Calculated properties

LaIrSi3 in I4mm, Al atom occupying a Si lattice site (Al_Si) (5-fold site), 6.67% Al substitution / r2SCAN / unit-cell edge length a 4.295 Å / unit-cell edge length c 9.905 Å / average nearest-neighbor distance at the 5-coordinate dopant site 2.633 Å / relative change in mean atomic volume 0.678 %
HfZr7N8 in C2/m / PBE / unit-cell edge length a 11.24 Å / unit cell dimension b 6.496 Å / unit-cell edge length c 5.614 Å / lattice parameter β (conventional cell) 109.5 degrees
calcite-type SrCO3 / r2SCAN / unit-cell edge length a 5.221 Å / unit-cell edge length c 18.39 Å
PbB2SiO6 in R-3 / PBE / unit-cell edge length a 4.744 Å / unit-cell edge length c 16.50 Å
ordered Hf0.25Zr0.75N in P-1 / PBEsol / unit-cell edge length a 3.209 Å / unit cell dimension b 5.558 Å / unit-cell edge length c 5.560 Å
MoSSe in R3m, Cl substituting for S, under -3% of biaxial strain in the (0001) plane (on the ordered crystal's own axes), 6.25% Cl / PBE+D3(BJ) / unit-cell edge length a 3.120 Å / unit-cell edge length c 18.80 Å / average nearest-neighbor distance at the 3-coordinate dopant site 2.461 Å / relative change in mean atomic volume 0.417 %
ordered Zr0.5Ti0.5Si in P21/m / LDA / unit-cell edge length a 5.102 Å / unit cell dimension b 3.668 Å / unit-cell edge length c 6.684 Å / mass density 5.185 g/cm3 / mean distance to the closest neighbouring atom 2.512 Å / lattice parameter β (conventional cell) 91.27 degrees
TiNbCo6 in P4/mmm / PBEsol / unit-cell edge length a 3.556 Å / unit-cell edge length c 7.095 Å / mass density 9.152 g/cm3 / mean distance to the closest neighbouring atom 2.497 Å / average distance between Nb and its 12 nearest neighbours 2.526 Å
Ti7C3N4 in R3m, S substituting for N (site 3 of 4), 8.33% S / r2SCAN / unit-cell edge length a 3.046 Å / unit-cell edge length c 52.41 Å / average nearest-neighbor distance at the 6-coordinate dopant site 2.367 Å / relative change in mean atomic volume 2.781 %
RbLuOS in R3m, Cl atom occupying a S lattice site (Cl_S), 1 out of 7 / PBE / unit-cell edge length a 3.679 Å / unit-cell edge length c 21.92 Å / average nearest-neighbor distance at the 3-coordinate dopant site 2.799 Å / relative change in mean atomic volume 1.261 %
Y2LuScO6 in R3 / r2SCAN / unit-cell edge length a 5.658 Å / unit-cell edge length c 15.84 Å
brookite TiO2 in Pbca / PBE / unit-cell edge length a 5.175 Å / unit cell dimension b 9.266 Å / unit-cell edge length c 5.508 Å / mass density 4.017 g/cm3 / mean distance to the closest neighbouring atom 1.888 Å / minimum atomic pair distance r_min 1.867 Å; vs experiment: a = 5.138 Å (single crystal, 298 K, single-crystal X-ray diffraction, on the paper's own axes), density 4133 kg/m³ (brookite, theoretical (X-ray) density)
MoSeTe in P-3m1 / PBE+D3(BJ) / unit-cell edge length a 3.386 Å / unit-cell edge length c 13.22 Å
cubic Laves phase SrIr2, Ru atom occupying an Ir lattice site (Ru_Ir), 25% Ru substitution / PBE / unit-cell edge length a 7.794 Å / average nearest-neighbor distance at the 6-coordinate dopant site 2.734 Å / relative change in mean atomic volume 1.593 %
WMoSi4 in C2/m, Fe substituting for Mo, 25% Fe / PBEsol / unit-cell edge length a 8.398 Å / unit cell dimension b 3.188 Å / unit-cell edge length c 6.364 Å / average nearest-neighbor distance at the 10-coordinate dopant site 2.560 Å / relative change in mean atomic volume -1.286 %
fcc Ni, substitutional Ag dopant (Ag_Ni), 1 out of 27 / PBE / unit-cell edge length a 3.546 Å / average nearest-neighbor distance at the 12-coordinate dopant site 2.560 Å / relative change in mean atomic volume 2.341 %
W2MoSi6 in C222 / r2SCAN / unit-cell edge length a 4.579 Å / unit cell dimension b 7.938 Å / unit-cell edge length c 6.599 Å
w-BN in P63mc, C substituting for N, under -0.75% of biaxial strain in the (0001) plane, 1 in 18 / PBEsol / unit-cell edge length a 2.523 Å / unit-cell edge length c 4.228 Å / average nearest-neighbor distance at the 4-coordinate dopant site 1.573 Å / relative change in mean atomic volume 0.451 %
WN in P63mc / PBE / unit-cell edge length a 2.918 Å / unit-cell edge length c 6.457 Å / mass density 13.80 g/cm3 / mean distance to the closest neighbouring atom 2.005 Å / minimum atomic pair distance r_min 2.005 Å; vs experiment: WN (phase not stated): density 15940 kg/m³
WMoSe4 in P-6m2 / rev-vdW-DF2 / unit-cell edge length a 3.303 Å / unit-cell edge length c 13.06 Å
MgCuO2 in P21/m, N atom occupying an O lattice site (N_O) (site 4 of 4), 6.25% N substitution / r2SCAN / unit-cell edge length a 7.457 Å / unit cell dimension b 2.874 Å / unit-cell edge length c 7.470 Å / average nearest-neighbor distance at the 6-coordinate dopant site 2.102 Å / relative change in mean atomic volume 0.624 %
SnGe3Si8 in Cm / PBE / unit-cell edge length a 20.64 Å / unit cell dimension b 3.960 Å / unit-cell edge length c 6.545 Å / mass density 3.485 g/cm3 / mean distance to the closest neighbouring atom 2.398 Å / lattice parameter β (conventional cell) 90.02 degrees
GeSi3O8 in Cmmm / PBE / unit-cell edge length a 6.053 Å / unit cell dimension b 6.106 Å / unit-cell edge length c 5.496 Å
GaAlNAs in P3m1 / PBEsol / unit-cell edge length a 3.520 Å / unit-cell edge length c 5.985 Å
RuO2 in P42/mnm, N substituting for O, 1 in 16 / r2SCAN / unit-cell edge length a 4.521 Å / unit-cell edge length c 3.072 Å / average nearest-neighbor distance at the 3-coordinate dopant site 1.891 Å / relative change in mean atomic volume 0.345 %
W3MoSe4Te4 in Pm / r2SCAN+rVV10 / unit-cell edge length a 6.096 Å / unit cell dimension b 3.382 Å / unit-cell edge length c 14.34 Å
ReFe3, (0001) film, t_film ≈ 10 Å, surface ∥ parent {0001}_hex / PBEsol (remark: doubtful) / unit-cell edge length a 5.028 Å / mean distance to the closest neighbouring atom 2.411 Å / height difference Δz between the highest and lowest atoms 7.891 Å
BaHgGeSe4 in Ama2, Si atom occupying a Ge lattice site (Si_Ge), 1 out of 4 / PBE / unit-cell edge length a 11.52 Å / unit cell dimension b 11.23 Å / unit-cell edge length c 6.786 Å / average nearest-neighbor distance at the 4-coordinate dopant site 2.310 Å / relative change in mean atomic volume -0.581 %
MgAu2Al in P63/mmc, Ga atom occupying an Al lattice site (Ga_Al), 1 out of 8 / PBE / unit-cell edge length a 4.417 Å / unit-cell edge length c 8.720 Å / average nearest-neighbor distance at the 6-coordinate dopant site 2.694 Å / relative change in mean atomic volume 0.260 %
Fe2CoNiB4 in Pm, Al atom occupying a B lattice site (Al_B) (next to 2 B, 2 Co, 3 Fe and 2 Ni), 6.25% Al substitution / LDA / unit-cell edge length a 3.933 Å / unit cell dimension b 3.064 Å / unit-cell edge length c 5.135 Å / average nearest-neighbor distance at the 9-coordinate dopant site 2.195 Å / relative change in mean atomic volume 3.472 %
ordered In0.25Ga0.75Sb in Amm2, Sn atom occupying a Sb lattice site (Sn_Sb) (next to 2 Ga and 2 In), 25% Sn substitution / PBE / unit-cell edge length a 4.395 Å / unit cell dimension b 9.049 Å / unit-cell edge length c 12.65 Å / average nearest-neighbor distance at the 4-coordinate dopant site 2.746 Å / relative change in mean atomic volume -0.038 %
Cu in Fm-3m, substitutional Zn dopant (Zn_Cu), 1 out of 27 / PBE / unit-cell edge length a 3.639 Å / average nearest-neighbor distance at the 12-coordinate dopant site 2.584 Å / relative change in mean atomic volume 0.587 %